First-principles data

NbAuAl [P-6m2] (on the lattice of HfAuAl) was studied in rev-vdW-DF2, where its lowest Γ-point phonon frequency excluding acoustic modes (imaginary reported as negative) equals 80.09 cm^-1.

wurtzite MgSe [P63mc] (+2.25% uniaxial strain along [1-100], other dimensions held) was studied in HSE06, where its calculated E_gap equals 3.5 eV. Measurements on unstrained MgSe (zinc blende, F-43m) find a band gap of 4.05 eV (300 K).

Nb3Ti [P4/nmm] was studied in PET-MAD-S 1.6 (machine-learned potential), where its compression modulus equals 112 GPa.

Ca2SrBa3S6 [Cm] was studied in r²SCAN, where its average volume per atom equals 29 Å^3/atom.

Within PBEsol, MgCa2S3 [P-3m1] is found to have a single-crystal elastic constant C13 of 41.00 GPa, a single-crystal elastic constant C33 of 118.7 GPa, a single-crystal elastic constant C44 of 47.82 GPa, a Voigt-Reuss-Hill Poisson ratio ν_VRH of 0.236, an isotropic aggregate V_P of 6.763 km s⁻¹ and a polycrystalline transverse sound velocity of 3.975 km s⁻¹.

Within GW (G0W0@r2SCAN), Bi4Cu2Mg2Ba3 [P-3m1] is found to have a calculated E_g^dir of 0.297 eV.

Within r²SCAN, Co2YBSi [I4mm] is found to have an average volume per atom of 13 Å^3/atom.

RuO2 (ruthenium(IV) oxide) [P42/mnm] (+1% biaxial strain in the (110) plane) was studied in r²SCAN, where its average volume per atom equals 11 Å^3/atom. Measurements on unstrained RuO2 (P42/mnm) find a volume of 10.45 Å³/atom (diffraction).

Zn2CaP2 [P-3m1] was studied in DD-PBE0, where its calculated E_g^dir equals 1.649 eV.

Within HSE06, PdRu3Zr2Si3 [Amm2] is found to have a calculated E_gap of 0.0 eV.

Within r²SCAN, Rh2OsTa [P4/mmm] is found to have an average volume per atom of 15 Å^3/atom.

Ga2In3P2Sb3 [C2] (-1.6% biaxial strain in the (010) plane) was studied in HISS, where its calculated E_gap equals 1.4 eV.

Within HSE06, NaKTeBr4Cl2 [C2] is found to have an average volume per atom of 36 Å^3/atom.

Within PBEsol, MgSiO3 (magnesium metasilicate) [R32] is found to have a Voigt–Reuss–Hill shear modulus of 127.2 GPa, a VRH Young's modulus of 318.0 GPa, a single-crystal elastic constant C11 of 372.6 GPa, a single-crystal elastic constant C12 of 148.3 GPa and a single-crystal elastic constant C13 of 104.5 GPa. In the lab, MgSiO3 (bridgmanite (perovskite)) shows a shear modulus of 175 GPa (polycrystal, 298 K, Brillouin scattering). In the lab, MgSiO3 (phase not stated) shows a Young's modulus of 90 GPa (ceramic).

Within HSE06, Ti2InC [R3m] is found to have a density of states within about 0.2 eV of the Fermi energy of 0.220 states/eV per atom and an average electron speed at the Fermi level of 5.922 10⁵ m/s.

Within LDA, Sr2CuO2Cl [R-3m] is found to have a Voigt–Reuss–Hill shear modulus of 20.88 GPa, a VRH Young's modulus of 56.46 GPa, a single-crystal elastic constant C11 of 98.70 GPa, a single-crystal elastic constant C12 of 53.40 GPa and a single-crystal elastic constant C13 of 44.14 GPa.

Within LAK, NbTiZrN3 [I4mm] is found to have a density of states within about 0.4 eV of the Fermi energy of 0.421 states/eV per atom.

Within r²SCAN, InGaAsSb [P3m1] (+0.75% biaxial strain in the (11-20) plane) is found to have a unit-cell parameter a of 4.346 Å, a unit-cell parameter c of 21.42 Å, a crystal density of 5.455 g/cm^3, an avg. NN distance r_NN of 2.611 Å, a shortest As nearest-neighbour distance of 2.469 Å and a maximum distance from As to its first-shell neighbors of 2.663 Å.

CdLiRbO2 [C2/m] was studied in r2SCAN+D3(BJ)-ATM, where its direction-averaged optical dielectric constant equals 3.534 and its orientationally averaged refractive index in the long-wavelength limit equals 1.880.

Within r²SCAN, Sc2Ba2O5 [P4/mmm] is found to have a unit-cell parameter a of 4.143 Å, a unit-cell parameter c of 8.226 Å, a crystal density of 5.227 g/cm^3 and an avg. NN distance r_NN of 2.219 Å.

TiVSi [P4/nmm] was studied in LDA, where its average volume per atom equals 14 Å^3/atom.

SnMnF6 [P-1] (on the lattice of CuSnF6) was studied in r2SCAN+rVV10, where its largest single-site spin moment (m_max) equals 4.380 μ_B.

PtRh2LaB [P4/mmm] was studied in rev-vdW-DF2, where its single-crystal elastic constant C33 equals 317.0 GPa, its single-crystal elastic constant C44 equals 31.58 GPa, its Voigt-Reuss-Hill Poisson ratio ν_VRH equals 0.362, its isotropic aggregate V_P equals 4.646 km s⁻¹, its polycrystalline transverse sound velocity equals 2.159 km s⁻¹ and its Debye temperature Θ_D from the average sound velocity equals 288.1 K.

Within HISS+SOC, CuCsC2 [P4/mmm] is found to have a calculated E_g^dir of 3.267 eV, a Voigt–Reuss–Hill shear modulus of 12.57 GPa, a VRH Young's modulus of 32.77 GPa, a single-crystal elastic constant C11 of 25.28 GPa, a single-crystal elastic constant C12 of 13.57 GPa and a single-crystal elastic constant C13 of 0.26 GPa.

Zn2HgCdSe4 [P3m1] was studied in Stillinger-Weber (force field), where its Voigt–Reuss–Hill shear modulus equals 26.55 GPa, its VRH Young's modulus equals 69.38 GPa, its single-crystal elastic constant C11 equals 106.3 GPa, its single-crystal elastic constant C12 equals 45.22 GPa, its single-crystal elastic constant C13 equals 36.84 GPa and its single-crystal elastic constant C33 equals 90.77 GPa.

Within LDA, Ga4GeO4 [I-4] (remark: doubtful) is found to have a direction-averaged optical dielectric constant of 6.734 and an orientationally averaged refractive index in the long-wavelength limit of 2.595.

chalcopyrite magnesium silicon phosphide [I-42d] was studied in r²SCAN, where its unit-cell parameter a equals 5.713 Å, its unit-cell parameter c equals 10.18 Å, its crystal density equals 2.284 g/cm^3, its avg. NN distance r_NN equals 2.323 Å, its shortest Si nearest-neighbour distance equals 2.250 Å and its maximum distance from Si to its first-shell neighbors equals 2.250 Å. In experiments on it, a = 5.721, c = 10.095 Å (diffraction) and the density is 2.296 g/cm³ (chalcopyrite, X-ray).

Within PBEsol, Pt8VNb [Cmmm] (on the lattice of NbVAu8) (remark: without LO-TO splitting) is found to have a highest optical phonon frequency at Γ of 208 cm^-1.

Within r²SCAN, Y2ScPt6Pd3 [C2/m] (-0.75% biaxial strain in the (010) plane) is found to have a unit-cell parameter a of 9.929 Å, a b lattice parameter of 5.746 Å, a unit-cell parameter c of 6.971 Å, a crystal density of 14.30 g/cm^3, an avg. NN distance r_NN of 2.810 Å and a shortest Y nearest-neighbour distance of 2.849 Å.

Within LDA, SnInAuCu3 [P3m1] (remark: doubtful: it includes the strain energy of another functional's geometry) is found to have a heat of formation of 0.1 eV atom⁻¹.

RbScC2S5O [P1] was studied in r²SCAN (remark: doubtful: the cell and its end members may not have kept one structure), where its mixing energy relative to RbScC2O6 and RbScC2S6 in the R-3 structure equals 9.603 meV atom⁻¹.

La2Ba2O2S3 [C2/m] was studied in MGGAC, where its electron effective mass equals 0.77 m_0.